With DFT-PBE, we obtain for tetragonal PbTiO3 an a of 3.842 Å, a c lattice constant of 4.760 Å, a density of 7.163 g/cc, an avg. NN distance rNN of 1.993 Å and an average distance between Pb and its 4 nearest neighbours of 2.488 Å. As measured, PbTiO3 (P4mm) has a = 3.904, c = 4.157 Å (295 K, experimental ambient value quoted from Joseph et al.) and a density of 7.82 g/cm³ (macedonite, tetragonal, natural mineral).
With DFT-PBEsol, we obtain for YSc3InN5 (space group #44) an a of 3.251 Å, a cell length b of 4.622 Å and a c lattice constant of 16.14 Å.